1. Zr8Co2NiPt [P422]: HSE06 hybrid DFT elastic constant C33 146.8 GPa, elastic constant C44 28.70 GPa, Poisson's ratio (Hill average) 0.432, longitudinal speed of sound in a polycrystal 4.152 km/s, transverse speed of sound in a polycrystal 1.433 km/s, elastic Debye temperature 182.6 K
2. ScZn3InO6 [R3m], at 2 GPa: evGW0@r²SCAN computed smallest direct gap 3.315 eV
3. In2Al3As3P2 [R3m], -0.5% biaxial strain in the (0001) plane: DFT (PBEsol) energy relative to the unstrained cell 0.563 meV/atom, mean in-plane stress, positive in tension -0.761 GPa
4. P2Te2S [R-3m]: r²SCAN+rVV10 (remark: doubtful: it includes the strain energy of another functional's geometry) formation energy 0.13 eV/atom
5. CaMgSi [P4/nmm]: r2SCAN meta-GGA volume 23.3 Å³/atom; vs experiment: CaMgSi (Pnma): volume = 22.68 Å³/atom (100 K, diffraction)
6. WMoSi4 [P4/nmm]: PET-OMat-S (machine-learned potential) bulk modulus 209 GPa
7. Y2CuAl3 [P3m1]: DFT (PBEsol) (remark: doubtful) Drude plasma energy (along c) 1.790 eV
8. SrLaNO [R3m]: DD-RSH-CAM computed band gap 3.28 eV
9. AlS [P63/mmc], at 3 GPa: r²SCAN+rVV10 volume 20.3 Å³/atom
10. Y2NiSi [Amm2]: MACE-MPA-0 (machine-learned potential) bulk modulus 72 GPa
11. Pb2MgSnTe4 [P4mm]: PET-OMat-S (machine-learned potential) lowest optical phonon at the zone centre (negative if imaginary) -57.87 cm⁻¹
12. LiMgH3 [R3c], +1.5% shear strain between [11-20] and [1-100]: M08-SO computed smallest direct gap 8.011 eV
13. Mg3BeSeTe3 [Pmm2]: PET-OMAD-S (machine-learned potential) lowest optical phonon at the zone centre (negative if imaginary) 49.56 cm⁻¹
14. Al2NP [R3m]: HSE06 hybrid DFT computed band gap 0.37 eV
15. Ta2WMo [P4mm]: TM density of states within about 0.2 eV of the Fermi level 0.615 states/eV per atom, mean Fermi velocity 6.936 10⁵ m/s
16. Pb3CdSnTe5 [R3m]: r2SCAN meta-GGA volume 32.9 Å³/atom